Computed values

Compound  Symmetry  System  Functional  Remark  Result  measured
CoPt5  P4/mmm  -  r2SCAN  the magnetic order is undecided  maximum local moment m<sub>max</sub> 2.27 μ_B; saturation magnetization 0.50 T; abs((N_↑ − N_↓)/(N_↑ + N_↓)) at E<sub>F</sub> 33 %; E(lowest non-FM order) − E(FM) 8 meV per magnetic atom  -
(110) NiO<sub>2</sub>Rb<sub>2</sub> surface  No. 139  -  r2SCAN  -  surface energy 0.21 J/m²  -
(001) CoO<sub>5</sub>Te<sub>2</sub> surface  No. 60  on: cation  r²SCAN+U  -  adsorption energy for H<sub>2</sub>O bound to a cationic metal or metalloid centre -0.76 eV; adsorption energy for NH<sub>3</sub> bound to a cationic metal or metalloid centre -0.75 eV; ΔΔE_ads(H<sub>2</sub>O − NH<sub>3</sub>) at a metal/metalloid ion site 0.00 eV  -
hcp Pt  P63/mmc  no spin  r2SCAN  -  enthalpy of formation 0.06 eV per atom  -
FeZn<sub>2</sub>  No. 139  -  r2SCAN  -  density 7.92 g cm⁻³; signed distance to the hull of all other phases (positive above) 12 meV per atom; cohesive energy of the solid 2.54 eV per atom; D(E<sub>F</sub>) 0.38 per eV per atom  -
Ge<sub>2</sub>MnSe<sub>4</sub>  No. 12  -  r²SCAN+rVV10  -  barrier height for layer gliding 1.77 meV/Å^2  -
S12A7 (Sr<sub>12</sub>Al<sub>14</sub>O<sub>33</sub>)  No. 82  -  HSE06  -  theoretical min. direct gap 2.84 eV; theoretical fundamental gap including spin–orbit effects 2.82 eV  -
N<sub>4</sub>Y<sub>3</sub>Zr  No. 166  -  r²SCAN+rVV10  -  density 6.24 g cm⁻³; signed distance to the hull of all other phases (positive above) 10 meV per atom; cohesive energy of the solid 6.82 eV per atom; D(E<sub>F</sub>) 0.15 per eV per atom  -
Pt5Ge  C2/m  -  LDA  -  net spin moment 0.00 Bohr magnetons per atom  -
Ga<sub>2</sub>GeS  No. 122  -  r²SCANh  -  atomic volume 21.9 Å³ per atom  -
AsSY<sub>2</sub>  No. 62  -  r2SCAN  -  net spin moment 0.00 Bohr magnetons per atom  -
1T-TiTe2  P-3m1  -  r²SCAN+rVV10  -  atomic volume 27.5 Å³ per atom  volume = 26.76 Å³/atom (diffraction)